TlCu2TaS4 (Ama2): calculated and measured properties

Volume: calculated: r²SCAN+rVV10 22.56 Å³/atom; r²SCAN 23.54 Å³/atom; CHGNet 0.3.0 (machine-learned potential) 24.83 Å³/atom; r²SCANh 23.75 Å³/atom; GGA-PBEsol 22.38 Å³/atom | lab: 23.07 Å³/atom (diffraction)